First-principles data

1. WSiC2(11-20) surface [#160], 4.6-Å-thick slab: DFT (PBEsol) work function 4.66 eV
2. WS2, Cl_S in a sheet, in-plane εxx = εyy = -2%, 1/24 substitution: revPBE (remark: doubtful) work function 3.85 eV
3. TiSi, (010) slab, ca. 8 Å thick, outermost titanium exchanged for hafnium: DFT (PBEsol) work function 3.62 eV
4. HfN(10-10) surface [#194], 8.2-Å-thick slab: AM05 work function 3.06 eV; vs experiment: HfN (Fm-3m): work function = 3.7 eV
5. dhcp Al(0001) surface [#194], 11.8-Å-thick slab: SCAN work function 4.10 eV; vs experiment: Al (Fm-3m): work function = 4.25 eV
6. W2Si3Ge(010) surface [#38], 4.6-Å-thick slab: DFT (PBE) work function 4.62 eV
7. PtPdGeSi(100) surface [#31], 3.6-Å-thick slab: rev-vdW-DF2 work function 4.96 eV
8. Rh(311) surface [#225], 6.8-Å-thick slab: DFT (PBE) work function 4.73 eV; vs experiment: Rh (Fm-3m): work function = 4.58 eV (effective work function)
9. Cu [Fm-3m], (111) surface, 16.8 Å film: PBE+D3 work function 4.82 eV; vs experiment: work function = 4.94 eV (fcc, (111) face, photoemission spectral width with He I)
10. SnCuAg2(100) surface [#31], 6.9-Å-thick slab: DFT-LDA work function 4.85 eV
11. C49 TiSi2 [Cmcm], (001) surface, 10.6 Å film: DFT-LDA work function 4.64 eV; vs experiment: TiSi2 (Fddd): work function = 4 eV
12. C54 TiGe2(100) surface, 4.9-Å-thick slab: DFT-LDA work function 4.88 eV